Computed values

With DFT (LDA), we obtain for TiRe2S4Se2 (space group P3m1) an electronic density of states near the Fermi level (within about 0.2 eV) of 0.591 states/eV per atom.
With hybrid DFT (HSE06), we obtain for HfAg2Rb2Se4 (space group C222, No. 21) (with the lattice vectors of Rb2Ag2HfS4) a calculated band gap of 2.66 eV.
With DFT (LDA), we obtain for CO2 (space group Pbcn) a V/N of 12.6 Å3/atom. Experiment gives CO2 (Pa-3) a volume of 14.82 Å³/atom (150 K, diffraction).
With hybrid DFT (HSE06), we obtain for MoNbSeTe3 (space group P3m1) (on the lattice of MoVSeTe3) a calculated band gap of 0.00 eV.
Calculations on Sr3WS6 (space group C2/m) with hybrid DFT (HSE06) yield a calculated smallest direct gap of 1.109 eV and a median energy of optical excitations of 2.493 eV.
Calculations on Ti2NbTe4 (space group C2/m) (+2.25% biaxial strain in the (001) plane) with PBEsol+DMFT yield a largest lasting magnetic moment of any d shell in the paramagnetic regime of 0.794 μ_B, a largest equal-time local magnetic moment of any d shell of 1.912 μ_B and a mass enhancement factor of 1.740.
With DFT (r2SCAN), we obtain for PbTe3 (space group P4/nmm) a ΔH_f of -0.16 eV per atom.
With DFT (r2SCAN), we obtain for SrNaSbCl6 (space group P312, No. 149) a Debye temperature from elastic constants of 182.3 K.
Calculations on Sc2CoAs (space group Amm2) (-2.4% biaxial strain in the (010) plane) with DFT (r2SCAN) yield an electronic density of states near the Fermi level (within about 0.2 eV) of 0.779 states/eV per atom, a mean Fermi speed of 2.283 10⁵ m/s, an energy difference ΔE with respect to the unstrained lattice of 12.14 meV/atom and a direction-averaged in-plane stress σ_ip (positive for tension) of -4.569 GPa.
Calculations on Ag3Cl5 (space group C2/m, No. 12) (uniaxial strain ∥ [010]: +3%, transverse dimensions constant) with DFT (r2SCAN) yield a nearest-neighbor distance averaged over all atoms of 2.459 angstrom, a shortest Ag–neighbor distance in the first coordination shell of 2.454 angstrom and a d_max from Ag to its first coordination shell of 2.584 angstrom.
Calculations on ErSeI (space group Pmmn) with MS-B86bl (remark: not the ground state; doubtful: it includes the strain energy of another functional's geometry) yield a ΔH_f of -1.69 eV per atom.
With r2SCAN+D3(BJ), we obtain for MoNbS4 (space group P2/m, No. 10) a crystal density of 4.678 g/cc, a nearest-neighbor distance averaged over all atoms of 2.434 angstrom, a unit-cell parameter a of 5.673 angstrom, a lattice parameter b of 3.281 angstrom, a lattice constant c of 6.355 angstrom and a ∠(a, c) of the conventional cell of 107.9 degrees.
With r2SCAN+D3(BJ), we obtain for C22H8S6 (space group P-1, No. 2) (at p = 1 GPa) (remark: without LO-TO splitting) a highest-frequency Γ mode without LO–TO splitting of 3213 cm^-1.
Calculations on Ta2MnPd9 (space group I4/mmm) (I4/mmm order with 56% unlike pairs) with DFT-PBEsol yield a crystal density of 12.87 g/cc, a nearest-neighbor distance averaged over all atoms of 2.713 angstrom, a unit-cell parameter a of 5.510 angstrom and a lattice constant c of 23.37 angstrom.
With DFT-PBEsol, we obtain for Ga2ZnY3 (space group I4/mmm, No. 139) a V/N of 21.8 Å3/atom.
With DFT-PBEsol, we obtain for CuCd2GaTe4 (space group Pmn21) (remark: doubtful) an extinction coefficient k at 589 nm of 0.754.
Calculations on CsCl-type RuV (uniaxial strain ε = +1.2% along [111]) with DFT (LDA) yield a calculated band gap of 0.00 eV. As measured, unstrained RuV (CsCl type, Pm-3m) has a band gap of 0 eV (a metal, no gap).
Calculations on HgAgPS4 (space group I-4, No. 82) (with the lattice vectors of NaHgPS4) with hybrid DFT (HSE06) yield a calculated band gap of 2.11 eV. Experimentally, unstrained HgAgPS4 (Pc) has a band gap of 2.63 eV (optical band gap).
With hybrid DFT (HSE06), we obtain for WCrN2 (space group Cm, No. 8) a calculated band gap of 0.00 eV.
With MACE-MPA-0 (machine-learned potential), we obtain for SnInPS6 (space group R3, No. 146) a bulk modulus B of 49 GPa.
With MACE-MPA-0 (machine-learned potential), we obtain for Y2S3 (space group P21/m) a VRH shear modulus G of 25.99 GPa, an E_Hill of 67.61 GPa, a Poisson's ratio ν_H in the Hill approximation of 0.301, a longitudinal wave velocity of the polycrystalline aggregate of 5.010 km s⁻¹, a transverse acoustic velocity v_T in polycrystalline form of 2.674 km s⁻¹ and a Debye temperature from elastic constants of 304.0 K.
Calculations on MgBa2SeO6 (space group Fm-3m, No. 225) ((001)-plane biaxial strain: +2.4%) with DFT (LDA) yield an energy difference ΔE with respect to the unstrained lattice of 8.798 meV/atom and a direction-averaged in-plane stress σ_ip (positive for tension) of 4.763 GPa.
Calculations on Ga4Fe3Mn2 (space group P-3m1, No. 164) (at p = 12 GPa) with rVV10 yield a magnetic moment of 1.06 μ_B/atom.
Calculations on RbFeGaF6 (space group P312) with PBE0 yield a max. atomic spin moment m_s of 3.642 μ_B.
Calculations on OsAsP (space group P2/m, No. 10) with hybrid DFT (HSE06) yield a calculated smallest direct gap of 1.680 eV.
Calculations on Al4Ga4P5As3 (space group Pmm2, No. 25) with sX-LDA yield a calculated smallest direct gap of 1.824 eV.
With DFT (r2SCAN), we obtain for GaPdRhTi (space group F-43m, No. 216) (remark: doubtful: the cell is unstable against strain in DFT) an elastic modulus C11 of 164.2 GPa, an elastic modulus C12 of 207.1 GPa and an elastic modulus C44 of 76.70 GPa.
Calculations on MgPb2I6 (space group C2/m) with MS-PBEl yield a directionally averaged hole effective mass (harmonic mean) of 1.164 mₑ.
With hybrid DFT (HSE06), we obtain for In3NSb2 (space group Cm) a calculated band gap of 0.00 eV.
With AM05, we obtain for Li4OBr2 (space group I4/mmm, No. 139) ((110) plane strained biaxially by +2%, remaining dimensions unchanged) a calculated band gap of 4.38 eV.
Calculations on ZnAg2Hf2F14 (space group C2/m, No. 12) (at p = 7.5 GPa) with DFT (r2SCAN) yield a crystal density of 6.402 g/cc, a nearest-neighbor distance averaged over all atoms of 2.000 angstrom, a shortest F–neighbor distance in the first coordination shell of 1.971 angstrom, a d_max from F to its first coordination shell of 2.079 angstrom and a ΔV/V_0 of -12.77 %.
Calculations on FeNi7 (space group P-6m2) with DFT (LDA) yield a magnetic moment of 0.86 μ_B/atom.